Simulation summary

We ran r²SCAN on ordered Ga0.8Al0.2P0.6As0.4 (space group F222) and found that its volume is 21.2 Å³ per atom.
When ZnKP (space group P6_3/mmc) is calculated with MACE-MPA-0 (machine-learned potential), the volume is 25.4 Å³ per atom. Experiment gives ZnKP (P63/mmc) a volume of 24.48 Å³/atom (diffraction).
We ran r²SCAN on Ni2Pd2TiZr2As4 (space group Pm) and found that its average nearest-neighbor distance around Zr (CN = 10) is 2.834 Å.
When AgNi2GaF8 (space group Cmmm) is calculated with HSE, the calculated widest band gap in the vicinity of the Fermi level is 3.254 eV, the calculated gap between the highest occupied and lowest unoccupied levels is 3.254 eV and the maximum site-projected spin moment is 1.806 μ_B.